DFT results

- tetragonal CsO$_{2}$, at 6 GPa: rSCAN mean density of states in a window of roughly ±0.2 eV centred on E$_{F}$ 2.033 states/eV per atom, ⟨v$_{F}$⟩ 1.150 10⁵ m/s
- CuCoAl2 (Fm-3m): SCAN mean density of states in a window of roughly ±0.2 eV centred on E$_{F}$ 0.508 states/eV per atom, ⟨v$_{F}$⟩ 5.612 10⁵ m/s
- ordered Cd$_{0.5}$Zn$_{0.5}$Se$_{0.5}$Te$_{0.5}$ (R3m, no. 160): DFT-PBE mean density of states in a window of roughly ±0.2 eV centred on E$_{F}$ 0.339 states/eV per atom, ⟨v$_{F}$⟩ 4.857 10⁵ m/s
- ordered Sn$_{0.5}$Ge$_{0.5}$ (R-3m, no. 166): DFT-PBE mean density of states in a window of roughly ±0.2 eV centred on E$_{F}$ 0.058 states/eV per atom
- simple cubic Ge: DFT-PBE mean density of states in a window of roughly ±0.2 eV centred on E$_{F}$ 0.483 states/eV per atom, ⟨v$_{F}$⟩ 13.88 10⁵ m/s, G$_{VRH}$ 23.80 GPa, Young's modulus (Voigt–Reuss–Hill average) 63.92 GPa, elastic stiffness constant C$_{11}$ 141.6 GPa, elastic stiffness constant C$_{12}$ 30.78 GPa [measured: Ge (Fd-3m): shear modulus = 54.5 GPa (isotropic aggregate from single-crystal elastic data), Young's modulus = 131.9 GPa (298 K)]
- hexagonal B$_{2}$Re (P6$_{3}$/mmc, no. 194): PW91 mean density of states in a window of roughly ±0.2 eV centred on E$_{F}$ 0.212 states/eV per atom
- NiFe (P4mm), -1.5% biaxial strain in the (001) plane, other dimensions held: DFT-PBEsol mean density of states in a window of roughly ±0.2 eV centred on E$_{F}$ 0.738 states/eV per atom, electron spin polarization in an energy window around E$_{F}$ -40.59 %, largest on-site spin moment 2.631 Bohr magnetons [measured: unstrained NiFe (alloy, Fm-3m): ordered moment = 2.6 μB (for Fe, neutron diffuse scattering)]
- S$_{2}$W, two-dimensional crystal, +1.5% uniaxial strain along a shortest lattice vector: rSCAN mean density of states in a window of roughly ±0.2 eV centred on E$_{F}$ 0.284 states/eV per atom
- YZrPt4 (F-43m), at 10 GPa: DFT-PBEsol mean density of states in a window of roughly ±0.2 eV centred on E$_{F}$ 0.582 states/eV per atom
- Ga$_{2}$Se$_{2}$Te (R3m, no. 160): r2SCAN+rVV10 mean density of states in a window of roughly ±0.2 eV centred on E$_{F}$ 0.260 states/eV per atom
- HfNbSeSTe2, sheet, +4.8% uniaxial strain in its plane, at right angles to a shortest lattice vector: r2SCAN+SOC (remark: doubtful) mean density of states in a window of roughly ±0.2 eV centred on E$_{F}$ 0.561 states/eV per atom
- Ge$_{2}$NiRu$_{2}$Si (P3m1, no. 156), at 6 GPa: DFT-PBEsol mean density of states in a window of roughly ±0.2 eV centred on E$_{F}$ 0.960 states/eV per atom
- AsGePZn (R3m, no. 160), +2% biaxial strain in the (0001) plane: DFT-PBE mean density of states in a window of roughly ±0.2 eV centred on E$_{F}$ 0.228 states/eV per atom, ⟨v$_{F}$⟩ 4.097 10⁵ m/s, E$_{strained}$ − E$_{unstrained}$ 7.301 meV per atom, average in-plane stress (tensile positive) 2.637 GPa
- BCFe (P-6m2, no. 187): DFT-PBEsol mean density of states in a window of roughly ±0.2 eV centred on E$_{F}$ 0.336 states/eV per atom, ⟨v$_{F}$⟩ 3.870 10⁵ m/s, electron spin polarization in an energy window around E$_{F}$ -65.90 %, largest on-site spin moment 2.630 Bohr magnetons
- C15 LaNi2 (Fd-3m), +1% biaxial strain in the (110) plane, other dimensions held: DFT-PBE mean density of states in a window of roughly ±0.2 eV centred on E$_{F}$ 0.600 states/eV per atom, E$_{strained}$ − E$_{unstrained}$ 2.024 meV per atom, average in-plane stress (tensile positive) 2.087 GPa
- B2 NiAl (Pm-3m): DFT-PBEsol mean density of states in a window of roughly ±0.2 eV centred on E$_{F}$ 0.412 states/eV per atom, ⟨v$_{F}$⟩ 7.036 10⁵ m/s
- GeNi$_{3}$PtSi$_{3}$ (Pm, no. 6), +1.5% biaxial strain in the (010) plane: DFT-PBEsol mean density of states in a window of roughly ±0.2 eV centred on E$_{F}$ 0.331 states/eV per atom, E$_{strained}$ − E$_{unstrained}$ 2.864 meV per atom, average in-plane stress (tensile positive) 2.498 GPa
- TiZnGa2 (P4/mmm), +0.5% uniaxial strain along [001]: DFT (LDA) mean density of states in a window of roughly ±0.2 eV centred on E$_{F}$ 0.308 states/eV per atom, ⟨v$_{F}$⟩ 6.312 10⁵ m/s
- AsTa (P-6m2, no. 187): WC mean density of states in a window of roughly ±0.2 eV centred on E$_{F}$ 0.150 states/eV per atom, ⟨v$_{F}$⟩ 3.826 10⁵ m/s
- Pt$_{2}$Se$_{6}$Zr (P-3m1, no. 164), +2.4% biaxial strain in the (0001) plane, other dimensions held: rev-vdW-DF2 mean density of states in a window of roughly ±0.2 eV centred on E$_{F}$ 0.176 states/eV per atom, E$_{strained}$ − E$_{unstrained}$ 13.55 meV per atom, average in-plane stress (tensile positive) 3.956 GPa
- Co$_{3}$Rh (Cmmm, no. 65), +1.6% biaxial strain in the (010) plane, other dimensions held: revPBE mean density of states in a window of roughly ±0.2 eV centred on E$_{F}$ 1.311 states/eV per atom, electron spin polarization in an energy window around E$_{F}$ -62.50 %, largest on-site spin moment 1.856 Bohr magnetons
- CoGePt$_{3}$Si$_{3}$ (Pm, no. 6), -1.5% biaxial strain in the (001) plane, other dimensions held: r2SCAN+rVV10 mean density of states in a window of roughly ±0.2 eV centred on E$_{F}$ 0.262 states/eV per atom
- S$_{3}$TeVW (P3m1, no. 156): PBE+D3(BJ) mean density of states in a window of roughly ±0.2 eV centred on E$_{F}$ 0.416 states/eV per atom, electron spin polarization in an energy window around E$_{F}$ -47.78 %, largest on-site spin moment 0.617 Bohr magnetons
- ZrV2IrSi4 (Pm): DFT-PBEsol mean density of states in a window of roughly ±0.2 eV centred on E$_{F}$ 0.580 states/eV per atom
- Ge$_{2}$PdRu$_{5}$Si (Amm2, no. 38): DFT-r2SCAN mean density of states in a window of roughly ±0.2 eV centred on E$_{F}$ 0.743 states/eV per atom
- PtNiGeSi (Pmn21): DFT-PBEsol mean density of states in a window of roughly ±0.2 eV centred on E$_{F}$ 0.266 states/eV per atom
- Cl$_{2}$P$_{2}$ScTa (P2/m, no. 10), at 4 GPa: DFT (LDA) mean density of states in a window of roughly ±0.2 eV centred on E$_{F}$ 0.399 states/eV per atom
- NiPtRu$_{2}$ (P4/mmm, no. 123): revPBE mean density of states in a window of roughly ±0.2 eV centred on E$_{F}$ 1.657 states/eV per atom, ⟨v$_{F}$⟩ 3.064 10⁵ m/s
- SSeSn (R3m, no. 160), on the lattice of WSSe: PBE+D3(BJ) mean density of states in a window of roughly ±0.2 eV centred on E$_{F}$ 0.574 states/eV per atom, ⟨v$_{F}$⟩ 7.265 10⁵ m/s
- CdGeN$_{2}$ (R3m, no. 160), on the lattice of CdSiN2: DFT-PBE (remark: doubtful) mean density of states in a window of roughly ±0.2 eV centred on E$_{F}$ 0.067 states/eV per atom
- MnNi$_{2}$Pt (Pmm2, no. 25), -0.8% biaxial strain in the (010) plane: DFT-PBE mean density of states in a window of roughly ±0.2 eV centred on E$_{F}$ 0.881 states/eV per atom, electron spin polarization in an energy window around E$_{F}$ 2.90 %, largest on-site spin moment 3.404 Bohr magnetons, E$_{strained}$ − E$_{unstrained}$ 1.218 meV per atom, average in-plane stress (tensile positive) -2.042 GPa
- S$_{2}$Ti (P-3m1, no. 164): GFN1-xTB (tight binding) (remark: doubtful: it relaxed to a cell whose proportions differ from the given one's by over 8%) mean density of states in a window of roughly ±0.2 eV centred on E$_{F}$ 0.361 states/eV per atom, ⟨v$_{F}$⟩ 0.994 10⁵ m/s, G$_{VRH}$ 15.53 GPa, Young's modulus (Voigt–Reuss–Hill average) 41.99 GPa, total energy with respect to the Fd-3m structure -43.06 meV per atom, isotropic Poisson ratio (VRH) 0.352